- cubic CoIrAl (F-43m), spins parallel: r2SCAN volume 16.0 Å³ per atom
- orthorhombic PdPtNi4B2 (Amm2), +0.8% biaxial strain in the (001) plane: PBEsol calculated band gap 0.00 eV
- Ba3SrPd4Te4 (C2), -0.75% biaxial strain in the (010) plane: revM11 calculated band gap 5.21 eV
- orthorhombic In2Y2B3N7 (Imm2): r2SCAN density 5.652 g/cm³, mean distance to the nearest neighbour 1.902 Å, lattice constant a 3.054 Å, lattice constant b 3.075 Å, lattice constant c 33.66 Å, mean distance from the Y site to its 4 nearest neighbours 2.176 Å
- rhombohedral La2NiTiO6 (R-3): r2SCAN+rVV10 (remark: not the ground state) net moment 0.20 μB per atom
- trigonal Ba3MgTa2O9 (P-3m1): r2SCAN (remark: doubtful) hole mass (harmonic mean over directions) 1.313 m_e
- trigonal PbSn2S3 (P-3m1): r2SCAN density 5.929 g/cm³, mean distance to the nearest neighbour 2.921 Å, lattice constant a 4.148 Å, lattice constant c 10.16 Å, mean distance from the S site to its 6 nearest neighbours 2.934 Å
- trigonal Cu2AuTe6 (P-31m): PBEsol lowest optical phonon at the zone centre (negative if imaginary) 43.54 cm⁻¹
- monoclinic C5H4N2Se2 (P2_1/m): PET-MAD-S 1.6+D3(BJ) (machine-learned potential) volume 11.8 Å³ per atom
- trigonal CsPdO6Cl (P312): PBEsol+DMFT largest lasting moment of a d shell in the paramagnet 0.000 μB, largest instantaneous moment of a d shell 1.118 μB
- tetragonal AuCu2GaS4 (I-42m), +2% biaxial strain in the (001) plane: MS2 reflectance at 589 nm 4.254 %, refractive index at 589 nm 1.418, extinction coefficient at 589 nm 0.278, refractive index at 193 nm 2.090, extinction coefficient at 193 nm 1.356
- tetragonal Ag2PbSiO4 (I-4), at 4 GPa: PBE0 calculated smallest direct gap 3.402 eV
- orthorhombic Fe3Ir2PdNi6 (Pmm2), +2.4% biaxial strain in the (001) plane: HSE06 density of states within about 0.4 eV of the Fermi level 0.297 states/eV per atom, spin polarisation near the Fermi level -0.95 %, largest spin moment on one atom 3.582 μB
- MnFe (Cmmm): PBEsol+DMFT largest lasting moment of a d shell in the paramagnet 0.775 μB, largest instantaneous moment of a d shell 2.198 μB, mass enhancement of the quasiparticles 1.946
- rhombohedral In2Al5As4P3 (R3m), at 0.5 GPa: HSE06 calculated band gap 1.45 eV
- triclinic AgSb2Br12 (P-1): LDA density of states within about 0.4 eV of the Fermi level 0.601 states/eV per atom
- cubic TiIrCoAl (F-43m): optPBE-vdW (remark: without LO-TO splitting) top optical phonon 314 cm⁻¹
- triclinic C10H10O4Te2 (P-1): rVV10 bulk modulus 18 GPa
- orthorhombic ordered Sr0.5Ca0.5CuAl3 (Amm2): HSE06 energy of formation -0.29 eV per atom
- tetragonal ordered Ge0.5Sn0.5Te (P4/mmm): r2SCAN volume 29.5 Å³ per atom
- rhombohedral Ti3VTe6 (R-3): v2-sregTM calculated band gap 0.00 eV
- ScPS2Se2 (P1): r2SCAN lowest optical phonon at the zone centre (negative if imaginary) 62.96 cm⁻¹
- orthorhombic Ba2Ga3Ge (Imm2): LDA (remark: doubtful: it includes the strain energy of another functional's geometry) energy of formation -0.62 eV per atom
- tetragonal ScIrPdB2 (I-4m2): MACE-MPA-0 (machine-learned potential) lowest optical phonon at the zone centre (negative if imaginary) 116.1 cm⁻¹
- monoclinic ordered Ag2Sn0.5Ge0.5SeTe2 (Cm): HSE06 calculated band gap 0.55 eV
- tetragonal Cs2CdF4 (I4/mmm), on the lattice of Cs2MnF4: HSE06 elastic constant C44 8.26 GPa, Poisson's ratio (Hill average) 0.356, longitudinal speed of sound in a polycrystal 3.676 km/s, transverse speed of sound in a polycrystal 1.739 km/s, elastic Debye temperature 214.1 K
- cubic CaHfPb2O6 (F-43m): HSE06 (remark: doubtful: two programs disagree under PBEsol) energy of formation -2.08 eV per atom
- orthorhombic ordered InAs0.375Sb0.625 (C222): PET-OMat-S (machine-learned potential) volume 26.5 Å³ per atom
- orthorhombic CH4N2Te (P2_12_12): vdW-DF-cx calculated band gap 1.95 eV
- massicot (PbO), at 4 GPa: r2SCAN+rVV10 calculated smallest direct gap 2.378 eV [experiment: PbO (P4/nmm) at ambient pressure: smallest direct gap 2.84 eV (300 K, optical absorption)]
- tetragonal IrPtNi4Al6 (I4mm): HSE06 calculated band gap 0.00 eV
- monoclinic NbPtS2Se2 (Pm): rev-vdW-DF2 volume 20.4 Å³ per atom